{"compound": "monoclinic FInO₃Te", "space_group": "P2₁/c", "method": "r²SCAN+rVV10", "calculated bandgap [eV]": 3.98}
{"compound": "pyrite-type ruthenium ditelluride", "method": "r2SCAN meta-GGA", "calculated bandgap [eV]": 0.30, "experimental value": "band gap = 0.39 eV (single crystal, optical absorption)"}